First-principles data

At the r²SCAN level, Th11Os14Ta4B2O20 in P4/mmm shows an average volume per atom of 15 Å3/atom.
At the HSE level, Mo5O12 in Pbcn shows an average volume per atom of 18 Å3/atom.
At the r2SCAN+U level, FeTiO3F in Pc shows an average volume per atom of 11 Å3/atom.
According to r²SCAN, Ba3Fe4Zn2As4P2 in I4/mmm has an average volume per atom of 21 Å3/atom.
At the r2SCAN+rVV10 level, Co3Sn3As4 in C2/c shows an average volume per atom of 18 Å3/atom.
According to r²SCAN, Zn3TiO5 in Pc has an average volume per atom of 11 Å3/atom.
At the r²SCAN level, MgBeW2N4 in R3m shows an average volume per atom of 9 Å3/atom.
At the r2SCAN+U level, MgFeSnO4 in P4_122 shows an average volume per atom of 12 Å3/atom.
At the r2SCAN+U level, RbFeO2 in P21 shows an average volume per atom of 19 Å3/atom. Experimentally, RbFeO2 (Pbca) has a volume of 16.86 Å³/atom (298 K, diffraction).
At the r²SCAN level, CuGaF6 in Fm-3m shows an average volume per atom of 13 Å3/atom.
At the r2SCAN+rVV10 level, NiGa2Sb3 in R3m shows an average volume per atom of 25 Å3/atom.
At the r²SCAN level, Ge3MoN3 in P21/c shows an average volume per atom of 13 Å3/atom.
According to r²SCAN, NbPdZn2 in P4mm has an average volume per atom of 15 Å3/atom.
According to r2SCAN+rVV10, TaPd2Se4 in Pnma has an average volume per atom of 21 Å3/atom.
According to r²SCAN, V3GeH in P4_2/mmc has an average volume per atom of 11 Å3/atom.
According to r²SCAN, ScWGe2 in Pbam has an average volume per atom of 17 Å3/atom.
At the r²SCAN level, MgBePN3 in Cc shows an average volume per atom of 9 Å3/atom.
At the r²SCAN level, MnFe6 in P-6m2 shows an average volume per atom of 12 Å3/atom.
According to r2SCAN+rVV10, ZnSnWSe5 in P-1 has an average volume per atom of 24 Å3/atom.
At the GGA-PBEsol level, TiCrAs in P-62m shows an average volume per atom of 14 Å3/atom.
According to revTPSS, Mg3Co2 in P4_132 has an average volume per atom of 15 Å3/atom.
At the r²SCAN level, Ba2InF7 in P4/mbm shows an average volume per atom of 19 Å3/atom.
According to r2SCAN+rVV10, GeSb2Se5 in P2/m has an average volume per atom of 28 Å3/atom.
According to r2SCAN+rVV10, CoFeSe3 in C2/m has an average volume per atom of 18 Å3/atom.
At the r²SCAN level, BaGa2GeTe5 in Ima2 shows an average volume per atom of 34 Å3/atom.
At the GGA-PBEsol level, Ti4CrZn3Ga8 in P4/mmm shows an average volume per atom of 14 Å3/atom.
At the r2SCAN+rVV10 level, CuZrSbO5 in Pc shows an average volume per atom of 11 Å3/atom.
At the r²SCAN level, FeCo3Al4 in P4/mmm shows an average volume per atom of 12 Å3/atom.
At the r²SCAN level, DyYb in R-3m shows an average volume per atom of 32 Å3/atom.
According to r2SCAN+rVV10, KCdOF in P63mc has an average volume per atom of 17 Å3/atom.
According to r²SCAN, TiW2Ni in P4/nmm has an average volume per atom of 15 Å3/atom.
At the r2SCAN+U+rVV10 level, TiCO3 in R-3c shows an average volume per atom of 10 Å3/atom.